formula	symmetry	theory	volume per atom [Å³ per atom]	experiment
C1 Cu1 N1 S1	Cmc21	DFT-PBEsol	16.5	C1 Cu1 N1 S1 (Pbca): volume = 16.53 Å³/atom (diffraction)